## Ca2V2O7 (calcium pyrovanadate) (Ima2)
r²SCAN, for one domain at 0 K results
absolute value of the piezoelectric charge constant d_33 along the c axis: 7.0 pC/N

## NaSi2 (P4132)
a learned potential, on a structure that the potential relaxed and DFT didn't results
MLIP-relaxed volume (no DFT relaxation): 21.11 A^3/atom
MLIP formation energy (MLIP-relaxed structure, no DFT relaxation): 0.167 eV/atom
machine-learned force field energy above the hull of competing phases (MLFF-optimised geometry, not optimised by DFT): 179 meV atom⁻¹

## Cs2HfF6 (caesium hexafluorohafnate) (P-3m1), (01-11)-oriented surface
r²SCAN results
E_surf: 0.18 J m⁻²

## KAuH3 (001) (P4/mbm)
r²SCAN+rVV10 results
E_surf: 0.43 J m⁻²

## PdPtS2 (I4122), temperature: 300
Boltzmann equation in r²SCAN results
directionally averaged lattice contribution to the thermal conductivity at 300 K (DFT, r2SCAN): 38.4 W/m·K
minimum principal component of κ_ph(300 K) from the BTE at the r²SCAN level: 37.18 W/m·K
ratio of largest to smallest principal lattice thermal conductivity at 300 K from the phonon Boltzmann equation at the r²SCAN level: 1.05
average relative linewidth ⟨Γ/ω⟩ at 300 K from the r2SCAN phonon Boltzmann equation: 0.31 %
relative coherence contribution to the lattice thermal conductivity at 300 K (BTE, r2SCAN): 0.45 %

## La2Be2O5 (BEL) (C2/c)
r²SCAN results
r2SCAN electronic dielectric constant: 4.23

## MgGa2GeN4 (I-42m), temperature: 300, bands: hse06, carriers: holes, doping: 19
strained cells' levels (r²SCAN, without spin-orbit coupling) results
deformation potential E_def of the valence band: 1.8 eV

## NaBaHgBi (F-43m), temperature: 300, bands: hse06, carriers: holes, doping: 19
perturbation theory (r²SCAN) results
electronic relative permittivity ε_el provided to AMSET: 18.7

## CrVF4 (C2/m)
r²SCAN+U results
mean atomic volume: 12.7 A^3/atom

## TiMoB4 (Immm)
r²SCAN results
formation energy per atom: -0.74 eV/atom

## Sc2AsTe (R-3m)
r²SCAN results
mean atomic volume: 23.0 A^3/atom

## Cu3ZnScTe4 (P-43m)
r²SCAN results
magnetic moment: 0.00 μ_B/atom

## TlSc2PS2 (0001) (P-3m1)
r²SCAN results
remark: may be polar
E_surf: 0.67 J m⁻²

## LiTi6C5O2 (R3m)
r²SCAN results
magnetic moment: 0.00 μ_B/atom

## B1 yttrium monoantimonide
r²SCAN results
bulk modulus B: 64 GPa
measured: bulk modulus = 58 GPa (synchrotron powder X-ray diffraction under pressure)

## Ni5Ag7Zn2Al2Ge2 (P4/mmm)
r²SCAN results
mean atomic volume: 14.1 A^3/atom

## Y3InBi4 (Pm-3m)
r²SCAN results
formation energy per atom: -0.77 eV/atom

## GeTe3O8 (Ia-3)
r²SCAN results
formation energy per atom: -1.23 eV/atom

## V2B2N2(BF4)F3 (P312)
r²SCAN+U+rVV10 results
ρ_calc: 2.72 g/cm^3
formation energy ΔE_cp relative to the most competing phases: 33 meV atom⁻¹

## RbRe2O6 (Fd-3m)
r²SCAN results
magnetic moment: 0.33 μ_B/atom

## ScAsS4 (P-1)
HSE results
formation energy per atom: -0.87 eV/atom

## MgIn2SnO6 (R3)
HSEsol results
mean atomic volume: 11.7 A^3/atom

## Lu2CdS4 thiospinel
r²SCAN+rVV10 with independent particles and HSE06's gap, at 589 nm results
birefringence Δn at 589 nm for a photon energy below the direct gap: 0.000
sub-direct-gap refractive index n(589 nm): 2.52

## CsGaP2 (Cmme)
AMSET without the carriers' screening of phonons (r²SCAN's bands fitted to HSE06's, with spin-orbit coupling) results
fraction of hole scattering due to polar phonons in the pure crystal at 900 K: 90 %
p-type power factor anisotropy at 900 K (AMSET, best-axis peak over worst-axis value at the same doping): 201.9
AMSET best-axis power factor S²σ at optimal hole doping at 900 K: 23.8 μW/(cm K²)
p-type conductivity at p = 10¹⁹ cm⁻³ and 900 K (AMSET): 6 S/cm
AMSET carrier mobility at a p-type doping level of 10¹⁹ cm⁻³ and T = 900 K: 4 cm²/Vs